Calculated properties

[GGA-PBEsol] Ga4N3As (P3m1, No. 156), +1.5% (10-10) biaxial strain (remark: doubtful): energy relative to the unstrained cell = 4.751 meV/atom
[HSE] CoYH6 (R-3m, No. 166): bulk modulus = 86 GPa
[HSE12] Ga2Y4O (I4/mmm, No. 139): calculated band gap = 0.00 eV
[HSE] CuAl (Cm, No. 8): density of states within about 0.2 eV of the Fermi level = 0.171 states/eV per atom
[N12] In2PSb (R3m): bulk modulus = 51 GPa
[BLYP] zinc-blende indium bismuthide: volume = 43.5 Å³/atom; vs experiment: InBi (P4/nmm): volume 29.88 Å³/atom (diffraction)
[BEEF-vdW] CoIrGeSi (Pmn21, No. 31): energy of formation = -0.37 eV/atom
[HSE] Ru3NbTaW (P4mm, No. 99) (remark: doubtful: it includes the strain energy of another functional's geometry): energy of formation = -0.21 eV/atom
[r²SCAN] chalcopyrite magnesium silicon phosphide, uniaxial strain ε = -1.5% along [001]: volume = 20.7 Å³/atom; vs experiment: unstrained MgSiP2 (I-42d): volume 20.65 Å³/atom (diffraction)
[PET-OMat-S (machine-learned potential)] Mo6NbTi (P4/mmm, No. 123): bulk modulus = 223 GPa
[r²SCAN] SnGa2MgO6 (R3, No. 146): static permittivity = 12.6
[r²SCAN] Ta2W2Mo (I4mm), +3% uniaxial strain along [100], other dimensions held: density of states within about 0.2 eV of the Fermi level = 0.516 states/eV per atom, energy relative to the unstrained cell = 19.08 meV/atom, uniaxial stress, positive in tension = 11.74 GPa
[r²SCAN] AlInTaHf (P4mm, No. 99): phonon-limited resistivity at 300 K = 17.0 μΩ cm
[vdW-DF-cx] Ca2BaS3 (Immm, No. 71) (remark: doubtful: it includes the strain energy of another functional's geometry): energy of formation = -2.18 eV/atom
[HSE] Ga6BAs7 (R3m, No. 160): calculated smallest direct gap = 0.596 eV, hole mass (harmonic mean over directions) = 0.140 m_e
[HSE] Ag2ZnGeTe4 (I-4), +2.4% shear strain between [100] and [001]: calculated band gap = 0.85 eV
[HSE] Pb2Hg3Cs2S8 (P-1, No. 2): energy of formation = -0.46 eV/atom
[PET-MAD-S 1.6 (machine-learned potential)] SnTi2 (P63/mmc, No. 194): volume = 18.2 Å³/atom; vs experiment: volume 17.81 Å³/atom (diffraction)
[SevenNet-l3i5 (machine-learned potential)] NbCoNiAl (F-43m), -1% uniaxial strain along [111] (remark: without LO-TO splitting): top optical phonon = 275 cm-1
[GGA-PBEsol] Y3AlN (Pm-3m): density of states within about 0.2 eV of the Fermi level = 0.385 states/eV per atom, shear modulus (Hill average) = 71.39 GPa, Young's modulus (Hill average) = 171.3 GPa, elastic constant C11 = 199.6 GPa, elastic constant C12 = 42.75 GPa, elastic constant C44 = 67.05 GPa
[GGA-PBEsol] LiZnPO4 (lithium zinc phosphate) (I-4, No. 82), uniaxial strain ε = -0.5% along [100]: calculated band gap = 4.21 eV
[HSE] ZnSn2O3 (P21/m, No. 11): calculated smallest direct gap = 3.112 eV
[HSE] TlAlMo2O8 (thallium aluminum molybdate) (P-3m1, No. 164), in the unit cell of CsAlMo2O8: mean distance to the nearest neighbour = 1.888 Å, mean distance from the Tl site to its 12 nearest neighbours = 3.369 Å
[HISS] Zr2PbGeS6Se2 (Cm), +1% biaxial strain in the (100) plane: calculated smallest direct gap = 1.613 eV
[PET-OMat-S+D3(BJ) (machine-learned potential)] WBaSe4 (I41/amd, No. 141), +2% (001) biaxial strain: volume = 36.5 Å³/atom
[r²SCAN] PNO (I212121, No. 24), -3% (010) biaxial strain: energy relative to the unstrained cell = 16.11 meV/atom, mean in-plane stress, positive in tension = -6.637 GPa
[HSE] BiSrLi (P63/mmc, No. 194): density = 5.701 g/cm³, mean distance to the nearest neighbour = 3.058 Å, lattice constant a = 4.879 Å, lattice constant c = 8.576 Å, mean distance from the Bi site to its 3 nearest neighbours = 2.817 Å
[r²SCAN] ZnHgSn2O6 (R3): calculated smallest direct gap = 1.047 eV
[GGA-PBEsol] LaNbO4 (P4/nbm): energy of formation = -3.19 eV/atom
[vdW-DF-C09] YAgTe2 (R3m, No. 160): lowest optical phonon at the zone centre (negative if imaginary) = 39.85 cm⁻¹
[GGA-PBEsol] stannite Cu2CdSnS4 (I-42m) (remark: without LO-TO splitting): top optical phonon = 339 cm-1
[rVV10] TeAsBr (P3m1, No. 156): volume = 29.8 Å³/atom